Simulation summary

When 1T-platinum diselenide (P-3m1, no. 164) (ε_[11-20] = -0.5%, uniaxial) is calculated with LDA, the DOS near E_F (about ±0.2 eV) is 0.281 states/eV per atom, the Fermi-surface average of v_F is 4.575 10⁵ m/s, the total energy per atom referenced to zero strain is 0.200 meV per atom and the uniaxial stress (+ tensile, − compressive) is -0.597 GPa.

When Ta2Pt9Ni (P4/mmm, no. 123) is calculated with PBEsol, the C13 is 229.3 GPa, the C33 is 374.2 GPa, the C44 is 139.2 GPa, the largest local magnetic moment (spin contribution) is 0.488 μ_B, the ν_VRH is 0.327 and the isotropic aggregate V_P is 4.562 km/s.

When MgRh4Al3 (Cmmm, no. 65) (biaxially strained by +1.5% in the (001) plane) is calculated with r2SCAN, the atomic volume is 13.8 A^3/atom.

When C10H8Cl2CuI2N2 (P-1) is calculated with r2SCAN-L, the magnetic moment is 0.04 μB/atom.

We ran r2SCAN on ZrRuCoGe (F-43m, no. 216) and found that its magnetic moment is 0.25 μB/atom.

We ran r2SCAN on niobium monosulfide (P-6m2, no. 187) (biaxially strained by +0.75% in the (0001) plane) and found that its atomic volume is 15.8 A^3/atom. When unstrained NbS (P-6m2) is measured, the volume is 15.55 Å³/atom (diffraction).

We ran HSE06 on SnPb2STe2 (C2/m) (Immm order) and found that its atomic volume is 31.3 A^3/atom.

When Rb3VSeTe3 (R3m, no. 160) is calculated with rSCAN, the CBM effective mass is 1.22 mₑ.

When LiScPb2O6 (P-31m, no. 162) is calculated with PBEsol, the CBM effective mass is 0.31 mₑ.

We ran r2SCAN on ScIrPdB2 (I-4m2, no. 119) (at the lattice parameters of ScIrCoB2) and found that its bulk modulus is 327 GPa.

When CoNi (Pmma, no. 51) (20 GPa) is calculated with LDA, the DOS near E_F (about ±0.2 eV) is 1.069 states/eV per atom, the Fermi-surface average of v_F is 2.531 10⁵ m/s, the degree of spin polarisation around E_F is -71.00 % and the largest local magnetic moment (spin contribution) is 1.549 μ_B. As measured, CoNi (Fm-3m) at ambient pressure has an ordered moment of 1.8 μB (for Co, neutron diffraction).

When phosphorus (R-3m, no. 166) (6 GPa) is calculated with SCAN+rVV10, the harmonic mean of the directional hole effective masses is 0.573 mₑ. Experiment gives P (black phosphorus, Cmce) at ambient pressure a hole mass of 0.238 m_e (single crystal, cyclotron mass, field perpendicular to ac plane, 10.4 meV, cyclotron resonance).